DFT results

Formula  Space group  System  observed  Method  Electron affinity [eV]
gamma-CuBr  F-43m  (110) surface, 15.8 Å film  -  DFT (PBEsol)  4.2
(010)-oriented brookite titanium dioxide surface  -  t_film = 13.8 Å  TiO2 (rutile, P42/mnm): electron affinity = 3.9 eV (approximate)  DFT (PBEsol)  5.5
(001)-oriented yttrium niobate surface  P2/c  t_film = 8.0 Å  -  DFT-LDA  4.2
CdF2  -  sheet  -  LAK  4.8
(10-10)-oriented 2H-aluminum nitride surface  -  t_film = 5.4 Å  AlN (wurtzite, P63mc): electron affinity = 1.9 eV (298 K)  PBEsol+D3(BJ)  3.1
(11-20)-oriented TlNaF2 surface  R-3m  t_film = 7.0 Å  -  DFT (PBEsol)  2.2
BaGa2As2  P21/c  (010) surface, 4.9 Å film  -  BLYP+D3  2.3
aluminum chloride  C2/m  free-standing 2D crystal, 2L  -  DFT-LDA  2.6
(110)-oriented zinc-blende cadmium telluride surface  F-43m  t_film = 9.4 Å  CdTe (F-43m): electron affinity = 4.28 eV  LAK  3.7
arsenic triiodide  P-31m  free-standing 2D crystal, 3L  -  HSE06+D3(BJ)  3.9
(110)-oriented beta-mercury sulfide surface  F-43m  t_film = 6.2 Å  -  DFT (PBEsol)  4.7
Ca3CdO4  P4/mmm  (110) surface, 9.5 Å film  -  DFT (PBE)  1.7